Simulation summary

Crystal, Symmetry, Case, Functional, Remark, Result, experimental value
Co₂Si₃, "P3̄m1, No. 164", -, GAM, -, energy of formation -0.77 eV/atom, -
AlZn₄Au₅, "P4/mmm, No. 123", -, DFT-r2SCAN, -, energy of formation -0.24 eV/atom, -
PdCuIn2, P-6m2, -, BEEF-vdW, doubtful, mean Fermi velocity 7.252 10⁵ m/s, -
In₂Au₄SbBi, "Fmmm, No. 69", -, DFT (LDA), doubtful: it includes the strain energy of another functional's geometry, energy of formation -0.11 eV/atom, -
GaMn₂Ta, "P4/mmm, No. 123", +1.2% biaxial strain in the (001) plane, DFT (LDA), -, volume 12.8 Å³/atom, -
CrIn₂TeO₈, "Cmmm, No. 65", -, DFT-PBEsol, -, volume 11.8 Å³/atom, -
TaMoB, Cmcm, -, DFT-r2SCAN, -, volume 12.8 Å³/atom, -
Ni₅Pt₇, "Pmm2, No. 25", -1% biaxial strain in the (010) plane, MEAM (force field), -, "energy relative to the unstrained cell 2.290 meV/atom; mean in-plane stress, positive in tension -2.772 GPa", -
low-temperature monoclinic barium bismuthate, "P2₁/c, No. 14", +3.6% shear strain between [010] and [100], DFT-PBEsol, -, energy relative to the unstrained cell 3.524 meV/atom; shear stress 1.878 GPa, -
CdHg3Te4, Pmn21, -1.5% biaxial strain in the (001) plane, Stillinger-Weber (force field), -, volume 33.2 Å³/atom, -
cadmium metastannate, "R32, No. 155", on the lattice of ZnSnO3, DFT-r2SCAN, -, computed smallest direct gap 1.676 eV, unstrained CdSnO3 (Pnma): optical gap 3.0 eV (at an unstated temperature)
Pb₂Sr₃Ba₃SbGe₃, "C2, No. 5", -1% biaxial strain in the (010) plane, SevenNet-l3i5 (machine-learned potential), -, volume 35.5 Å³/atom, -